DFT results

ThCdNAs (space group R-3m); TASK; calculated band-gap energy 1.33 eV
Pb2CdO2I2 (space group No. 12); r²SCAN+rVV10 (remark: without LO-TO splitting); highest optical phonon frequency at Γ 427 cm-1
TiSe2Cl2 (space group No. 2), on the lattice of ZrSe2Cl2; r²SCAN+D3(BJ); min. optical phonon freq. at Γ (imag. as negative) 59.15 cm-1
In5AlP4As2 (space group No. 156); DFT (PBEsol); formation energy -0.24 eV/atom
Pb2Zn2STe2Se (space group No. 6); DFT (LDA); electron effective mass 0.23 m_e
Rb2CaCl2I2 (space group No. 139), +1% biaxial strain in the (001) plane; DD-RSH-CAM; calculated min. direct gap 6.801 eV
scandium(III) selenide (space group No. 11); DFT (r2SCAN) (remark: doubtful); electron effective mass 0.81 m_e
B1 indium nitride, -0.8% biaxial strain in the (110) plane; SOGGA; atomic volume 12.3 A^3/atom [measured: unstrained InN (P63mc): volume 15.39 Å³/atom (diffraction)]
SrTlO6I (space group No. 149); DFT (LDA); electron effective mass 0.41 m_e
B2 cobalt monosilicide; AM05; magnetization M 0.20 Bohr magnetons per atom
InAlPAs (space group No. 25), -0.75% uniaxial strain along [001]; DFT (PBEsol); min. optical phonon freq. at Γ (imag. as negative) 45.49 cm-1
GaAl2BAs4 (space group P3m1), on the lattice of GaAl2BP4; hybrid DFT (HSE06) (remark: without LO-TO splitting); highest optical phonon frequency at Γ 703 cm-1
ilmenite-type ZnSnO3 (space group R-3), +1.2% uniaxial strain along [0001]; rigid-ion Morse (force field); E_strained − E_unstrained 1.003 meV atom⁻¹; uniaxial stress (tension positive) 2.357 GPa
MgSc2SiO6 (space group No. 148); DFT (r2SCAN); min. optical phonon freq. at Γ (imag. as negative) 215.5 cm-1; average electronic part of the relative permittivity 3.959; polarization-averaged long-wavelength refractive index 1.990; linear birefringence (e-ray index minus o-ray index) -0.086
η-AuSn4 (space group Ccce), +1.6% uniaxial strain along [100]; hybrid DFT (HSE06); density of electronic states g(E) within roughly 0.2 eV on either side of the Fermi level 0.396 states/eV per atom; uniaxial stress (tension positive) 1.059 GPa
CaAl2Se4 (space group No. 82); PET-OMat-S (machine-learned potential); atomic volume 27.9 A^3/atom